Calculated properties

Sc2RuCo (space group P4/mmm) was studied in LDA (remark: without LO-TO splitting), where its highest Γ-point phonon frequency equals 329 cm^-1.
monoclinic NiPt2Mg (space group C2/m, no. 12) was studied in r2SCAN, where its net magnetic moment μ equals 0.27 μB per atom.
Within MACE-MPA-0 (machine-learned potential), monoclinic Sc3Ag2LiO6 (space group C2/m, no. 12) is found to have a ΔH_f of -2.58 eV per atom.
tetragonal AuCs3Br2 (space group I4/mmm, no. 139) (same cell size and shape as Cs3AuI2) was studied in DSH, where its calculated VBM–CBM gap equals 4.74 eV.
orthorhombic CoYLa (space group Immm, no. 71) was studied in HSE12, where its electronic DOS in a window of about ±0.2 eV centered on the Fermi energy equals 0.517 states/eV per atom.
Within WC, K2YO6Br (space group Fm-3m) (on the lattice of K2YO6I) is found to have a calculated VBM–CBM gap of 0.37 eV.
monoclinic Nb2Ba2O7 (space group C2/m, no. 12) (external pressure of 12 GPa) was studied in AM05, where its volume per atom equals 14.0 Å³ per atom.
Ti3S5Te (space group P31m) was studied in rSCAN, where its calculated VBM–CBM gap equals 0.00 eV.
Within evGW0@r2SCAN, AlBP2 (space group Pmn21) (+2.4% uniaxial strain along [001], other dimensions held) is found to have a calculated VBM–CBM gap of 1.46 eV.
Pb3Sn3S2Se4 (space group P-3m1) was studied in PBEsol, where its polycrystalline shear modulus in the Voigt-Reuss-Hill approximation equals 31.60 GPa, its VRH Young's modulus equals 79.93 GPa, its elastic stiffness constant C11 equals 96.72 GPa, its elastic stiffness constant C12 equals 28.54 GPa, its elastic stiffness constant C13 equals 44.33 GPa and its elastic stiffness constant C33 equals 81.67 GPa.
tetragonal Ga3ZnBa (space group I4mm, no. 107) was studied in PBEsol, where its electronic DOS in a window of about ±0.2 eV centered on the Fermi energy equals 0.383 states/eV per atom, its polycrystalline shear modulus in the Voigt-Reuss-Hill approximation equals 35.24 GPa, its VRH Young's modulus equals 86.94 GPa, its elastic stiffness constant C11 equals 91.93 GPa, its elastic stiffness constant C12 equals 26.52 GPa and its elastic stiffness constant C13 equals 40.90 GPa.
orthorhombic LaGaO3 (space group Pnma) (+1.5% shear strain between [001] and [010]) was studied in r2SCAN+D4, where its strain energy equals 0.876 meV/atom and its shear stress component equals 1.596 GPa.
LiNbO3-type lithium tantalate ((10-10) plane strained biaxially by +1.6%) was studied in PET-MAD-S 1.6 (machine-learned potential), where its volume per atom equals 10.7 Å³ per atom. Experimentally, unstrained LiTaO3 (R3c) has a volume of 10.56 Å³/atom (diffraction).
monoclinic Al4N2PSb (space group Pm, no. 6) (ε_[001] = +1%, uniaxial) was studied in MGGAC, where its electronic DOS in a window of about ±0.2 eV centered on the Fermi energy equals 0.106 states/eV per atom.
orthorhombic AlGa2InAs4 (space group Pmm2, no. 25) ((100) plane strained biaxially by +2.4%) was studied in PBEsol, where its lowest optical phonon frequency at Γ (imaginary shown as negative) equals 53.40 cm^-1.
Within RS-DDH+SOC, cubic magnesium hexafluorogermanate (MgGeF6) (space group Fm-3m, no. 225) is found to have a calculated direct gap E_g,dir of 12.16 eV.
TaNi2Al3 (space group P4/mmm) was studied in PBEsol, where its ΔH_f equals -0.54 eV per atom.
Within PET-OMat-S (machine-learned potential), rhombohedral Al3Ga4InSb8 (space group R3m, no. 160) is found to have a bulk modulus K of 44 GPa.
Within SevenNet-l3i5 (machine-learned potential), tetragonal PtPd2V (space group P4/mmm, no. 123) ((100) plane strained biaxially by -0.8%) is found to have a strain energy of 1.395 meV/atom and an avg. in-plane stress (+ = tension) of -1.900 GPa.
Within r2SCAN+D3(BJ), orthorhombic Li2SiS3 (space group Cmc21, no. 36) (external pressure of 6 GPa) is found to have a calculated VBM–CBM gap of 3.51 eV.
Heusler SnCo2Mn was studied in LDA, where its net magnetic moment μ equals 1.26 μB per atom. As measured, it has a saturation moment per atom of 1.24 μB (low temperature compared to Tc, SQUID magnetometry).
Within r2SCAN+D3(BJ)-ATM, tetragonal Zn3PdRh2 (space group P4/mmm, no. 123) ((100) plane strained biaxially by -0.5%) is found to have a volume per atom of 13.3 Å³ per atom.
Within PBEsol, CaPdF6 (space group Fm-3m) (+1% biaxial strain in the (111) plane) (remark: without LO-TO splitting) is found to have a highest Γ-point phonon frequency of 620 cm^-1.
Within r2SCAN, Li2CdSiSe4 (space group I-4) (-0.8% uniaxial strain along [100]) (remark: without LO-TO splitting) is found to have a highest Γ-point phonon frequency of 412 cm^-1.
Within r2SCAN-L, Mo8CrW (space group P-1) is found to have a calculated VBM–CBM gap of 0.00 eV.
Within PBEsol, rhombohedral FrIBrCl (space group R3m, no. 160) is found to have a volume per atom of 37.6 Å³ per atom.
trigonal Rh2BaO6 (space group P-31m, no. 162) was studied in PBEsol (remark: without LO-TO splitting), where its highest Γ-point phonon frequency equals 655 cm^-1.
MoMn2O6 (space group P-31m) was studied in HSE06, where its ΔH_f equals -1.72 eV per atom.
tetragonal SnMgNa2Se4 (space group I-4, no. 82) was studied in rMGGAC, where its m_h* (harmonic average over directions) equals 0.764 m_0.
InGaN2 (space group Cm) was studied in PET-OMAD-S (machine-learned potential), where its polycrystalline shear modulus in the Voigt-Reuss-Hill approximation equals 70.61 GPa, its VRH Young's modulus equals 183.3 GPa, its frequency of the highest optical mode at Γ in the computed cell equals 631.7 cm^-1, its energy of mixing ΔE_mix (reference states: InN and GaN, both in space group P63mc) equals 50.51 meV/atom, its Poisson's ratio ν_H in the Hill approximation equals 0.298 and its Vickers hardness (empirical model) equals 10.66 GPa.
trigonal Al2ZnGeO6 (space group P-3m1, no. 164) was studied in rVV10, where its volume per atom equals 10.9 Å³ per atom.
cubic Sc4N3 (space group Pm-3m, no. 221) was studied in PET-MAD-S 1.6 (machine-learned potential), where its volume per atom equals 12.9 Å³ per atom.